Calculated properties

At the PET-OMAD-S (machine-learned potential) level, BaP2B2O7 (space group R-3m, no. 166) shows a volume of 12 Å³ per atom.
According to r²SCAN, Cu2Sb-type MnAlGe (space group P4/nmm, no. 129) (uniaxial strain ε = +1% along [001]) has a lattice constant a of 3.849 Å, a lattice constant c of 6.037 Å, a density of 5.739 g/cm³, a mean distance to the nearest neighbour of 2.536 Å, a shortest distance from Mn to its first shell of neighbours of 2.570 Å and a longest distance from Mn to its first shell of neighbours of 2.722 Å. Measurements on unstrained MnAlGe (P4/nmm) find a = 3.914, c = 5.933 Å (diffraction). Measurements on unstrained MnAlGe (tetragonal, P4/nmm) find a density of 5.65 g/cm³.
At the optB88-vdW level, LaPtSiN (space group P4/nmm) shows a formation energy of -1.3 eV per atom.
At the HSE06 level, SiPtO4 (space group I41md) shows a density of 8.585 g/cm³, a mean distance to the nearest neighbour of 1.792 Å, a lattice constant a of 6.187 Å, a lattice constant c of 5.803 Å and a mean distance from the Si site to its 6 nearest neighbours of 1.809 Å.
At the PBEsol level, Fr2S3 (space group Cmc21, no. 36) shows a hole mass (harmonic mean over directions) of 3.099 m_e, a shear modulus (Hill average) of 5.92 GPa, a Young's modulus (Hill average) of 15.28 GPa, a highest zone-centre vibration of the computed cell of 459.9 cm⁻¹, a Poisson's ratio (Hill average) of 0.292 and a longitudinal speed of sound in a polycrystal of 1.971 km/s.
At the r²SCAN+rVV10 level, InGaTe2 (space group P4/mmm, no. 123) (P = 3 GPa) shows a volume of 26 Å³ per atom.
At the r²SCAN+D3(BJ)+SOC level, O (space group P42/mnm, no. 136) shows a magnetic moment of 1.0 μB per atom.
At the PBEsol level, YPdP (space group P63/mmc) (remark: doubtful) shows a density of states within about 0.2 eV of the Fermi level of 0.374 states/eV per atom.